Ca3WO6 (P21/c): theory against experiment

Band gap: lab: 3.6 eV (powder, diffuse reflectance) | calculated: r2SCANh 4.51 eV; HSE06 4.72 eV; r2SCAN+rVV10 3.63 eV; AM05 3.22 eV; PBEsol 3.16 eV; mBJ 4.13 eV; PBE 3.19 eV; DD-RSH-CAM with spin-orbit coupling 5.98 eV; GW (G0W0 from r2SCAN) 5.29 eV; G0W0 from r2SCAN 5.30 eV; WC 3.16 eV; PBE+U 3.38 eV; optB88-vdW 3.17 eV; DD-r2SCANH 5.71 eV
Highest zone-center phonon (calculated without LO-TO splitting): lab: 810 cm⁻¹ (polycrystal, Raman); 811 cm⁻¹ (powder, Raman) | calculated: r2SCANh 828 cm⁻¹; HSE06 830 cm⁻¹; PBEsol 797.3 cm⁻¹; PET-OMat-S (machine-learned potential) 769.8 cm⁻¹; r2SCAN 812 cm⁻¹; HSEsol+SOC 844.4 cm⁻¹
Volume: lab: 12.91 Å³/atom (diffraction) | calculated: optB88-vdW 12.92 Å³/atom; PBE0 12.85 Å³/atom; vdW-DF2 13.6 Å³/atom; revPBE+D3 12.87 Å³/atom; B3LYP 13.16 Å³/atom; r2SCAN 12.84 Å³/atom; PET-MAD-S 1.6 (machine-learned potential) 12.83 Å³/atom; LDA 12.25 Å³/atom; optB86b-vdW 12.82 Å³/atom; PBEsol 12.68 Å³/atom; SevenNet-l3i5 (machine-learned potential) 13.36 Å³/atom; PBE 13.16 Å³/atom; RPBE 13.6 Å³/atom; PET-OMATPES (a learned potential that was trained on r2SCAN), at its own relaxed structure and not DFT's 12.95 Å³/atom